Computed values

the Ga$_3$PAs$_2$(10$\bar{1}$0) surface (P6$_3$mc) (6.8 Å film) was studied in GGA-PBEsol, where its electron affinity χ equals 3.95 eV.

SnGeSeTe (Pm) was studied in r2SCAN+rVV10, where its cell volume per atom equals 28.0 Å^3/atom.

Within PET-OMAD-S+D3(BJ) (machine-learned potential), Bi4Sb2Te9 (C2/m) (remark: without LO-TO splitting) is found to have a highest-frequency Γ mode without LO–TO splitting of 151 cm^-1.

Within GGA-PBEsol, the TiO$_2$-B(001) surface (12.5 Å film) is found to have a mean NN distance of 1.852 Å, a distance between the top and bottom atomic planes of the slab of 10.88 Å and a separation of the closest pair of atoms of 1.778 Å.

Within GGA-PBE, the cinnabar-type CdTe(10$\bar{1}$0) surface (5.3 Å film) is found to have a calculated minimum direct band gap of 1.033 eV. In experiments on bulk CdTe (zinc blende, F-43m), the band gap is 1.5 eV.

Within GGA-PBEsol, the neutral oxygen vacancy (VO) (site 3 of 4) in HfZrO$_4$ (Pmmn) (48-atom cell, from the pure elements) (remark: doubtful) is found to have a ΔE$_f$ of 6.18 eV.

Within GGA-PBEsol, the rock-salt CaSe(001) surface (Fm$\bar{3}$m) (5.9 Å film) is found to have a calculated minimum direct band gap of 2.320 eV. As measured, bulk CaSe (NaCl structure, Fm-3m) has a smallest direct gap of 4.9 eV (2 K, at X).

the In$_2$AlP$_2$As(11$\bar{2}$0) surface (P3m1) (6.1 Å film) was studied in RPBE, where its calculated minimum direct band gap equals 0.719 eV.

Within GGA-PBEsol, the CoPd(100) surface (Pmmn) (5.3 Å film) is found to have an electronic density of states near the Fermi level (within about 0.2 eV) of 1.038 states/eV per atom, a spin polarisation in the vicinity of the Fermi level of -70.04 % and a maximum local spin moment of 2.043 μB.

the MoRu(11$\bar{2}$0) surface (P$\bar{6}$m2) (8.2 Å film) was studied in GGA-PBE, where its electronic density of states near the Fermi level (within about 0.2 eV) equals 1.012 states/eV per atom.

tetragonal NaNbO$_3$ (P4/mbm) was studied in MACE-MPA-0 (machine-learned potential), where its cell volume per atom equals 12.5 Å^3/atom. As measured, NaNbO3 (Pbcm) has a volume of 11.88 Å³/atom (diffraction).

ScTaGa2As2 (F222) was studied in GGA-PBEsol, where its calculated band gap E$_g$ equals 0.00 eV.

Within rev-vdW-DF2, a scandium-on-niobium substitution (ScNb) in Nb$_2$CP MAX phase (1 in 16) (remark: doubtful: it includes the strain energy of another functional's geometry) is found to have a substitution energy of -0.93 eV.

Within PW91, the ThSi2-type BaGe$_2$(110) surface (6.7 Å film) is found to have a vacuum work function of 3.16 eV.

A neutral native phosphorus interstitial (P$_\text{i}$) in InAlAsP (P3m1) (36-atom cell, from the pure elements) was studied in revTPSS (remark: doubtful: it includes the strain energy of another functional's geometry), where its ΔE$_f$ equals 2.47 eV.

Within GGA-PBEsol, CrCS (Pmn2$_1$) is found to have a cell volume per atom of 10.7 Å^3/atom.

WMoN$_2$ (P6$_3$/mmc) was studied in PET-OMat-S (machine-learned potential), where its formation energy per atom equals -0.35 eV atom⁻¹.

Within GGA-PBEsol, a tellurium-on-bismuth substitution (TeBi) in LuNiBi (I$\bar{4}$m2) (under -1% of biaxial strain in the (001) plane, 1 in 8) is found to have a unit-cell parameter a of 4.413 Å, a length of lattice vector c of 6.327 Å, a mean distance between the dopant and its 4 nearest neighbours of 2.664 Å and a volumetric strain based on volume per atom of -0.307 %.

Within GGA-PBEsol, the ScNb(11$\bar{2}$0) surface (P$\bar{6}$m2) (9.2 Å film) (remark: doubtful: it includes the strain energy of another functional's geometry) is found to have a surface formation energy of 1.37 J/m^2.

Within GGA-PBEsol, the Pb$_5$SSe$_4$(010) surface (Immm) (12.4 Å film) is found to have a calculated minimum direct band gap of 0.995 eV.

Within BLYP, a nickel-on-titanium substitution (NiTi) in Sr$_2$HfTiO$_6$ (I4/m) (1 in 4) (remark: doubtful: it includes the strain energy of another functional's geometry) is found to have a substitution energy of 8.48 eV.

Within GGA-PBEsol, a neutral Cl vacancy in LiCl (Immm) (under -2% of biaxial strain in the (110) plane, 32-atom cell) is found to have a mean outward relaxation of the nearest neighbours around the defect of -0.035 Å and a maximum host-atom displacement Δr$_{max}$ of 0.048 Å.

Within GGA-PBEsol, Y$_2$TaNbO$_8$ (P$\bar{1}$) is found to have a mass per unit volume of 6.184 g/cm3, a mean NN distance of 2.007 Å, a unit-cell parameter a of 4.952 Å, a length of lattice vector b of 5.762 Å, a length of lattice vector c of 5.821 Å and an average distance between Nb and its 6 nearest neighbours of 1.996 Å.

Within rVV10, the Li$_2$HfO$_3$(100) surface (C2/m) (14.0 Å film) is found to have a valence band maximum below the vacuum level of 6.12 eV.